First-principles data

Measurements on La2WO6 (Pmn21) find a volume of 15.04 Å³/atom (298 K, diffraction). At the PBEsol level, La2WO6 (I-42m) shows a V/N of 16.3 Å³ per atom.
At the PET-OMat-S (machine-learned potential) level, Bi1 Fe2 O6 Ti1 (R3) shows a V/N of 12.2 Å³ per atom.
As measured, Ni2CuSn (Fm-3m) has a volume of 13.05 Å³/atom (diffraction). At the PBEsol level, Ni2CuSn (R3m) shows a V/N of 12.9 Å³ per atom.
Measurements on CdS (F-43m) find a volume of 24.81 Å³/atom (diffraction). According to Stillinger-Weber (force field), CdS (cadmium sulfide) (P3m1) has a V/N of 24.8 Å³ per atom.
According to GFN1-xTB (tight binding), Pb3Se2Te (Immm) (-1.6% uniaxial strain along [010]) has a V/N of 26.9 Å³ per atom.
According to PBE, Al2 Cs1 Ge2 La1 (Pmm2) ((001)-plane biaxial strain: -1.2%) has a V/N of 27.6 Å³ per atom.
At the rev-vdW-DF2 level, S1 Se1 Zr1 (P3m1) shows a V/N of 23.8 Å³ per atom.
At the GFN1-xTB (tight binding) level, C1 Ge3 Si3 Sn1 (Pmm2) ((001)-plane biaxial strain: -1.2%) shows a V/N of 19.8 Å³ per atom.